Computed values

PET-OMat-S (machine-learned potential) predicts that intermetallic Ag3CeBi2 [#164] (remark: without LO-TO splitting) has a highest zone-center phonon frequency of 115 cm-1.
HSE06 hybrid DFT gives CuCaTeF [#129] (+1.5% (001) biaxial strain, out-of-plane dimension fixed) (remark: without LO-TO splitting) a highest zone-center phonon frequency of 268 cm-1.
DFT (PBEsol) predicts that Fe3Al [Fm-3m] (+2.4% biaxial strain in the (111) plane) (remark: without LO-TO splitting) has a highest zone-center phonon frequency of 371 cm-1.
MACE-MPA-0 (machine-learned potential) predicts that AuAsTe4 [#12] (+0.75% uniaxial strain parallel to [100]) (remark: without LO-TO splitting) has a highest zone-center phonon frequency of 141 cm-1.
r2SCAN meta-GGA predicts that SnGa4Sb2S [#121] (remark: without LO-TO splitting) has a highest zone-center phonon frequency of 242 cm-1.
DFT (PBEsol) predicts that intermetallic MnFeAl2 [#123] (remark: without LO-TO splitting) has a highest zone-center phonon frequency of 352 cm-1.
r²SCAN+D3(BJ) predicts that HfSn2S3Se3 [#156] (remark: without LO-TO splitting) has a highest zone-center phonon frequency of 334 cm-1.
DFT (PBEsol) predicts that ordered Ti0.25Hf0.25Zr0.5 [#123] (remark: without LO-TO splitting) has a highest zone-center phonon frequency of 194 cm-1.
HSE06 hybrid DFT gives Zn3HgBeS3Te2 [#8] (remark: without LO-TO splitting) a highest zone-center phonon frequency of 484 cm-1.
PET-MAD-S 1.6 (machine-learned potential) predicts that intermetallic LaYCuZn [#216] (remark: without LO-TO splitting) has a highest zone-center phonon frequency of 133 cm-1.
HSE06 hybrid DFT gives intermetallic Ta2Co [#140] (biaxially strained by -1% in the (110) plane) (remark: without LO-TO splitting) a highest zone-center phonon frequency of 341 cm-1.
HISS gives CaF2-type nickel disilicide (biaxially strained by +0.75% in the (110) plane) (remark: without LO-TO splitting) a highest zone-center phonon frequency of 351 cm-1.
PET-OMat-S (machine-learned potential) predicts that the lanthanum scandium aluminum oxide La2ScAlO6 [#148] (remark: without LO-TO splitting) has a highest zone-center phonon frequency of 695 cm-1.
r2SCAN meta-GGA gives intermetallic TiNi5 [#65] (-3% uniaxial strain parallel to [001]) (remark: without LO-TO splitting) a highest zone-center phonon frequency of 289 cm-1.
SevenNet-l3i5 (machine-learned potential) gives the rubidium lanthanum bismuth sulfide Rb2LaBiS4 [#10] (remark: without LO-TO splitting) a highest zone-center phonon frequency of 242 cm-1.
PET-OMAD-S (machine-learned potential) predicts that intermetallic Y2AgSn [#225] (remark: without LO-TO splitting) has a highest zone-center phonon frequency of 153 cm-1.
As measured, NiS (R3m) has a highest zone-centre phonon of 370 cm⁻¹ (Raman). r²SCAN+rVV10 gives NiS [R-3m] (remark: without LO-TO splitting) a highest zone-center phonon frequency of 343 cm-1.
MACE-MPA-0 (machine-learned potential) gives intermetallic Ni2Cu3 [#164] (remark: without LO-TO splitting) a highest zone-center phonon frequency of 271 cm-1.
DFT (PBEsol) gives In2Al2P3N [Pmm2] (remark: without LO-TO splitting) a highest zone-center phonon frequency of 471 cm-1.
r²SCAN+rVV10 gives Pt2HfSe4Te2 [#164] (remark: without LO-TO splitting) a highest zone-center phonon frequency of 218 cm-1.
r2SCAN meta-GGA gives KCo2As2 [I4/mmm] (remark: without LO-TO splitting) a highest zone-center phonon frequency of 321 cm-1.
r²SCAN+D3(BJ) predicts that AcF2I [#164] (-0.8% uniaxial strain parallel to [1-100]) (remark: without LO-TO splitting) has a highest zone-center phonon frequency of 334 cm-1.
DFT (PBEsol) gives ScAlO3 [P21/m] (-3% biaxial strain in the (100) plane) (remark: without LO-TO splitting) a highest zone-center phonon frequency of 814 cm-1.
PET-OMat-S (machine-learned potential) predicts that the tungsten titanium carbide WTiC2 [#174] (remark: without LO-TO splitting) has a highest zone-center phonon frequency of 812 cm-1.
r2SCAN meta-GGA gives ordered In0.5Al0.5N [#166] (remark: without LO-TO splitting) a highest zone-center phonon frequency of 636 cm-1.
DFT (PBEsol) predicts that B5AlN4As2 [#156] (remark: without LO-TO splitting) has a highest zone-center phonon frequency of 1091 cm-1.
r2SCAN meta-GGA predicts that ordered Mg0.5Zn0.5SnAs2 [#82] (remark: without LO-TO splitting) has a highest zone-center phonon frequency of 305 cm-1.
r²SCAN+D3(BJ) predicts that Hf3S3SeTe2 [#157] (remark: without LO-TO splitting) has a highest zone-center phonon frequency of 291 cm-1.
MACE-MPA-0 (machine-learned potential) gives ZnPdLa2As2O2 [#115] (+2.4% (110) biaxial strain, out-of-plane dimension fixed) (remark: without LO-TO splitting) a highest zone-center phonon frequency of 390 cm-1.
PBEsol+D3(BJ) predicts that yttrium sulfofluoride [#186] (remark: without LO-TO splitting) has a highest zone-center phonon frequency of 342 cm-1.
DFT (PBEsol) gives Sr4AsI5 [#12] (remark: without LO-TO splitting) a highest zone-center phonon frequency of 157 cm-1.
HSE06 hybrid DFT gives L11 CuPt [#166] (pressure: 3 GPa) (remark: without LO-TO splitting) a highest zone-center phonon frequency of 235 cm-1.